Computed values

1. Sr3Au4Al2 (C2/m): LDA D(E) averaged from about 0.2 eV below to about 0.2 eV above E_F 0.564 states/eV per atom
2. La2YIrO7 (Ama2): HSE06 (remark: doubtful) calculated electronic band gap 0.79 eV
3. CoPt2Ni(110) (Pmm2), slab thickness = 4.3 Å: r2SCAN D(E) averaged from about 0.2 eV below to about 0.2 eV above E_F 0.975 states/eV per atom, near-E_F spin polarization -60.66 %, maximum atom-resolved spin moment 2.300 μ_B
4. Ti2AgAl3 (P3m1), neutral Al-on-Ag antisite, 24-atom cell, from the pure elements: LAK (remark: doubtful: it includes the strain energy of another functional's geometry) ΔE_f 0.14 eV
5. Zr2Ag (I4/mmm), Au on the Ag site, 1/9 substitution: optB88-vdW D(E) averaged from about 0.4 eV below to about 0.4 eV above E_F 0.810 states/eV per atom
6. NbV3O10 (Pm): LAK (remark: doubtful: it includes the strain energy of another functional's geometry) formation enthalpy -2.65 eV per atom
7. gamma-Ti3O5, B on the O site (site 1 of 3), 1/20 substitution: HSE06 (remark: doubtful: the cell isn't fully relaxed) energy of substitution 6.46 eV
8. Cs3PtO4 (I4/mmm), (100) surface, 13.5 Å film: PBEsol calculated electronic band gap 0.00 eV
9. SnGe3SeTe3 (R3m), neutral Ge vacancy (site 2 of 3), 32-atom cell, from the pure elements: PBEsol ΔE_f 0.20 eV
10. Ca2MgRh3 (P63/mmc), (10-10) surface, 14.2 Å film: MACE-MPA-0 (machine-learned potential) surface formation energy 1.04 J/m^2
11. delafossite ScCuO2 (R-3m), Li substituting for Cu, 1 in 7: DSH calculated largest eigenvalue gap in the neighborhood of the Fermi level 4.683 eV, calculated occupied-unoccupied gap 4.683 eV [measured: undoped ScCuO2 (3-layer polytype, R-3m): optical gap 3.88 eV (powder, UV-vis absorption spectra)]
12. Nb3As2P(010) (Imm2), slab thickness = 10.2 Å: HSE06 calculated electronic band gap 0.00 eV
13. GaVO4(110) (Cmcm), slab thickness = 9.2 Å: r2SCAN+rVV10 ionization potential 4.35 eV
14. V3Mn2Co (P4/mmm): SevenNet-0 (machine-learned potential) bulk modulus K 206 GPa
15. Zn6S3Se2Te (Cm), neutral S vacancy (site 1 of 3), 36-atom cell: HSE06 average outward breathing displacement of the defect's nearest neighbours -0.109 Å, largest host-atom relaxation distance 0.847 Å
16. Sc4AgZn (P4/mmm): r2SCAN+SOC calculated electronic band gap 0.00 eV
17. Mo2Ru3Ni(11-20) (P-6m2), slab thickness = 5.4 Å: PBEsol average nearest-neighbor distance 2.489 Å, slab thickness between the outermost nuclei 3.985 Å, closest atom–atom distance 2.332 Å
18. In5Ga2Sb7 (F222), Hg on the In site (site 3 of 3), 1/15 substitution: r2SCAN lattice parameter along the a axis 3.187 Å, cell length b 8.113 Å, lattice parameter c 57.09 Å, average distance from the dopant site to its 6 nearest neighbors 3.061 Å, per-atom volume change ΔV/V_0 -0.354 %
19. Y3RhPd2InSn2(110) (Amm2), slab thickness = 5.3 Å: r2SCAN workfunction 3.59 eV
20. PtS2Cl2 (C2/m), nanosheet, 3 layers thick: HISS calculated minimum direct band gap 1.793 eV
21. VNiGe (Pnma), (010) surface, 7.2 Å film: HSEsol calculated electronic band gap 0.00 eV
22. SrPdCuAsSb(100) (P4/nmm), slab thickness = 9.0 Å: HSE06 workfunction 4.19 eV
23. ordered Cs2SeTe0.5S1.5 (P1): LDA (remark: doubtful: it includes the strain energy of another functional's geometry) formation energy referenced to the Cmc21 phases of Cs2SeS2 and Cs2SeTe2 17.00 meV/atom
24. RuRh7Pt4 (P-3m1), Au on the Rh site (site 4 of 4), doped with 3.57% gold: vdW-DF3-opt1 D(E) averaged from about 0.4 eV below to about 0.4 eV above E_F 1.462 states/eV per atom
25. CaMg6Cu6 (C2/m), neutral Cu vacancy (site 2 of 2), 26-atom supercell: r2SCAN+D3(BJ) D(E) averaged from about 0.4 eV below to about 0.4 eV above E_F 0.409 states/eV per atom
26. SrAl2Te4(100) (I422), slab thickness = 12.3 Å: PET-OMAD-S (machine-learned potential) surface formation energy 0.18 J/m^2
27. La3P2S (P-3m1): r2SCAN D(E) averaged from about 0.2 eV below to about 0.2 eV above E_F 0.300 states/eV per atom
28. IrPdNi2Si2 (P4mm), Bi on the Si site (next to 1 Ir, 4 Ni and 4 Pd), 1/8 substitution: vdW-DF-cx D(E) averaged from about 0.4 eV below to about 0.4 eV above E_F 0.372 states/eV per atom
29. ordered Ga0.5Al0.5As (P3m1), neutral Ga vacancy (site 1 of 3), 48-atom supercell: r2SCAN (remark: doubtful: the moment doesn't fit the electron count, so bands are partly filled on this k-mesh) calculated largest eigenvalue gap in the neighborhood of the Fermi level 0.824 eV, calculated occupied-unoccupied gap 0.000 eV
30. KLa2TaO6 (R3), Sr on the K site, 1/4 substitution: PET-OMat-S (machine-learned potential) (remark: doubtful: the cells may differ in a second way, such as a distortion that only some of them made, so their differences needn't come from the stated change) energy of substitution -2.29 eV
31. TaCo(10-10) (P6_3/mmc), slab thickness = 4.3 Å: mBEEF net magnetization 0.66 μ_B/atom
32. ordered YSb2O4Br0.5Cl0.5 (I4/mmm): r2SCAN conduction-band effective mass 0.27 mₑ